First-principles data

According to SevenNet-0 (machine-learned potential), tetragonal MgBe2ZnS4 (P-42m) (-1% biaxial strain in the (001) plane) has an atomic volume of 17.7 A^3/atom. According to HSE06, tetragonal lead(IV) sulfide (I4/mcm) has an atomic volume of 23.7 A^3/atom. According to revTPSS, tetragonal KAlSiO4 (I-4) has an atomic volume of 15.8 A^3/atom. As measured, KAlSiO4 (P63) has a volume of 14.35 Å³/atom (diffraction). At the PBEsol level, ScZrIn (I4mm) shows an atomic volume of 22.1 A^3/atom. According to LDA, BaSrCu2Ga2 (P-3m1) has an atomic volume of 23.3 A^3/atom. At the PBEsol level, cubic LiScAuGa (F-43m) shows an atomic volume of 15.9 A^3/atom. At the PBEsol+U level, hexagonal yttrium disilicide (P6/mmm) shows an atomic volume of 18.6 A^3/atom. When YSi2 (P6/mmm) is measured, the volume is 17.71 Å³/atom (diffraction). According to rev-vdW-DF2, 3R-tantalum diselenide (at 6 GPa) has an atomic volume of 19.9 A^3/atom. Experiment gives TaSe2 (P63/mmc) at ambient pressure a volume of 21.67 Å³/atom (diffraction). According to PBEsol, monoclinic nickel monoboride (C2/m) has an atomic volume of 8.6 A^3/atom. In experiments on NiB (Cmcm), the volume is 8.02 Å³/atom (diffraction). At the PBEsol level, orthorhombic In4PAsSb2 (Pmm2) (at 6 GPa) shows an atomic volume of 27.7 A^3/atom. According to PBEsol, rhombohedral cesium strontium fluoride (R-3c) has an atomic volume of 21.0 A^3/atom. At the PET-OMAD-S (machine-learned potential) level, orthorhombic TaW3B4 (Pmm2) shows an atomic volume of 10.5 A^3/atom. At the HSE03 level, hafnon (hafnium silicate) shows an atomic volume of 10.7 A^3/atom. Experimentally, it has a volume of 10.73 Å³/atom (diffraction). At the r²SCAN level, rhombohedral Cs3PS3 (R3m) (-0.75% uniaxial strain along [1-100]) shows an atomic volume of 34.2 A^3/atom. According to WC, MgSO4 (I-4) has an atomic volume of 14.9 A^3/atom. In the lab, MgSO4 (Pnma) shows a volume of 11.35 Å³/atom (diffraction). At the HSE06 level, tetragonal iron disilicide (P4/mmm) (-2.4% biaxial strain in the (001) plane) shows an atomic volume of 11.5 A^3/atom. In experiments on unstrained FeSi2 (P4/mmm), the volume is 12.47 Å³/atom (diffraction).